Mg1 Pa2 Rb2 Se6 [No. 12]
functional: r²SCAN+rVV10
volume: 32.7 Å^3/atom

Li2AgCuBr4 [Pmn21]
functional: r²SCAN+rVV10
volume: 25.0 Å^3/atom

Mn1 Ni15 V4 [No. 123]
functional: r2SCAN
volume: 11.0 Å^3/atom

Ir1 Se6 Ti3 [No. 148]
functional: r2SCAN
volume: 19.7 Å^3/atom

La3AgSn3 [C2/m]
functional: r2SCAN
volume: 29.8 Å^3/atom

Fr1 H5 N2 [No. 62]
functional: r2SCAN
volume: 12.5 Å^3/atom

Ir2 Sr1 Zn2 [No. 139]
functional: r2SCAN
volume: 19.1 Å^3/atom

Fe5Co4Ge [C2/m]
functional: r2SCAN
volume: 11.5 Å^3/atom

Ir1 Mn1 Ti2 [No. 123]
functional: r2SCAN
volume: 13.8 Å^3/atom

Cu1 Sb2 Sr6 [No. 189]
functional: r²SCAN+rVV10
volume: 36.1 Å^3/atom

LiTlUBr6 [P-31c]
functional: r²SCAN+U
volume: 35.7 Å^3/atom

Nb1 Te2 [No. 160]
functional: r²SCAN+rVV10
volume: 27.6 Å^3/atom
lab value: Nb1 Te2 (C2/m): volume = 26.20 Å³/atom (diffraction)

Cs2KCd2Br7 [I4/mmm]
functional: r²SCAN+rVV10
volume: 35.2 Å^3/atom

MgIn14Bi [Amm2]
functional: r2SCAN
volume: 26.5 Å^3/atom

Ba1 O4 Rh1 Sr1 [No. 107]
functional: r2SCAN
volume: 14.4 Å^3/atom

KTlNiCl6 [P-31c]
functional: r²SCAN+U+rVV10
volume: 27.3 Å^3/atom

Al4 Au3 Ba2 Cu1 [No. 115]
functional: r2SCAN
volume: 22.3 Å^3/atom

Ni1 Sc1 Se3 Sr1 [No. 63]
functional: r2SCAN
volume: 22.5 Å^3/atom

Ba2 Ca1 Mg2 O16 Si4 Sr3 [No. 6]
functional: r2SCAN
volume: 12.9 Å^3/atom

Na1 Se8 Ti5 [No. 12]
functional: r2SCAN
volume: 21.4 Å^3/atom

B1 Fe1 V1 [No. 189]
functional: r2SCAN
volume: 9.5 Å^3/atom

Na4Np3PuTe8 [R-3m]
functional: r²SCAN+rVV10
volume: 32.6 Å^3/atom

C₁₂H₄N₂S₂ [No. 2]
functional: r²SCAN+rVV10
volume: 12.0 Å^3/atom
lab value: volume = 12.47 Å³/atom (150 K, diffraction)

Ge4 Ni3 Pt1 Sr2 [No. 115]
functional: r2SCAN
volume: 17.8 Å^3/atom